HSE06 run on TiIn2KCl6 (R3), uniaxial strain ε = -1% along [1-100] finished: largest spin moment on one atom = 0.888 μB
r2SCAN+D3(BJ) run on PtTiS2Te2 (P2/m) finished: energy of formation = -0.76 eV/atom
DD-RSH-CAM run on RbBrI6 (R-3m) finished: calculated band gap = 2.18 eV
HSE06 run on Fe4CoNi15 (P4/mmm) (remark: doubtful: it includes the strain energy of another functional's geometry) finished: energy of formation = -0.20 eV/atom
mTASK run on Ca3SrPo4 (Pm-3m) finished: median energy of the optical transitions = 6.448 eV
PBEsol run on ScFeLa2Se6 (Fm-3m) (remark: doubtful) finished: net moment = 0.09 μB/atom
PBEsol run on SrBaSb (I4/mmm) finished: volume = 37.9 Å³/atom
r²SCAN run on HgZn3Pt4Zr8 (Immm) finished: volume = 18.7 Å³/atom
HSE06 run on Zr2NbCr3N6 (P3m1), at the lattice parameters of Cr3NbTi2N6 finished: calculated band gap = 0.00 eV
PET-OMAD-S (machine-learned potential) run on Li5La (F-43m) (remark: without LO-TO splitting) finished: top optical phonon = 390 cm-1
HSE06 run on GaCuSi2O6 (R3), +2% biaxial strain parallel to (0001) finished: lattice constant a = 4.840 Å, lattice constant c = 13.49 Å, density = 5.195 g/cm³, mean distance to the nearest neighbour = 1.824 Å, shortest distance from Ga to its first shell of neighbours = 1.946 Å, longest distance from Ga to its first shell of neighbours = 2.159 Å
MACE-MPA-0 (machine-learned potential) run on GaInSc4N2 (P-6m2) finished: shear modulus (Hill average) = 61.33 GPa, Young's modulus (Hill average) = 151.4 GPa, elastic constant C11 = 182.8 GPa, elastic constant C12 = 53.78 GPa, elastic constant C13 = 46.65 GPa, elastic constant C33 = 194.8 GPa
r²SCAN run on TiNb2AlC2 (P63/mmc) finished: energy of formation = -0.80 eV/atom
MACE-MPA-0 (machine-learned potential) run on Y2SbTe (Imma) finished: shear modulus (Hill average) = 30.69 GPa, Young's modulus (Hill average) = 78.16 GPa, highest zone-centre vibration of the computed cell = 165.2 cm⁻¹, energy relative to the R-3m order = 6.239 meV/atom, Poisson's ratio (Hill average) = 0.274, longitudinal speed of sound in a polycrystal = 4.061 km/s
MS2 run on IrFe4 (I4/m) finished: density of states within about 0.2 eV of the Fermi level = 0.807 states/eV per atom, spin polarisation near the Fermi level = 5.30 %, largest spin moment on one atom = 2.499 μB
SCAN run on indium bismuthide (InBi) (P2/m), ordering with P2/m symmetry, 50% of pairs unlike finished: calculated band gap = 0.00 eV
LDA run on Au2NiCo3Mn2N (Fmm2) finished: net moment = 1.10 μB/atom
r²SCAN run on Ni4Co3Fe3 (P3m1) finished: net moment = 1.68 μB/atom; vs experimental value: Ni4Co3Fe3 (alloy, Fm-3m): saturation moment per atom = 1.459 μB (saturation magnetisation from 60-300 K extrapolated to 0 K)
PBEsol run on SnPt2U (P63/mmc), +2.4% biaxial strain parallel to (0001) finished: strain normal to the (0001) plane = -3.531 %
PET-OMAD-S (machine-learned potential) run on Sn5Si2C7 (R3m) (remark: doubtful: it includes the strain energy of another functional's geometry) finished: energy of formation = 0.70 eV/atom
rev-vdW-DF2 run on Hf4Se5S3 (Pm) (remark: doubtful: it includes the strain energy of another functional's geometry) finished: energy of formation = -1.51 eV/atom
HSE06 run on PbZn2Y2 (P4/mbm) (remark: doubtful) finished: density of states within about 0.2 eV of the Fermi level = 0.317 states/eV per atom
r²SCAN run on BiMnNO (P4/nmm), 12 GPa finished: net moment = 0.79 μB/atom
MVS run on GaInAg2O4 (P312) finished: calculated band gap = 1.12 eV
r2SCAN+rVV10 run on GaBi3S3Te3 (Pm) finished: shortest distance from Te to its first shell of neighbours = 2.674 Å, longest distance from Te to its first shell of neighbours = 3.054 Å
r²SCAN run on YSeS (Cm) finished: calculated band gap = 2.01 eV
PBEsol run on Hg3Cd2S5 (R3m), uniaxial strain ε = +1.2% along [1-100] finished: volume = 25.3 Å³/atom
PBEsol run on CuPtPTe2 (Cmc21) finished: volume = 21.1 Å³/atom
r²SCAN run on Bi2Sb4O8BrCl (I4/mmm) finished: elastic Debye temperature = 299.7 K
HISS run on NiAlMo8Ti2 (P-1), 3 GPa finished: density of states within about 0.4 eV of the Fermi level = 0.648 states/eV per atom
PBEsol run on Hg3ZnSe3Te (Pmm2) (remark: without LO-TO splitting) finished: top optical phonon = 191 cm-1
RPA@r2SCAN run on Ni3P2 (P-4m2) finished: energy of formation = -0.30 eV/atom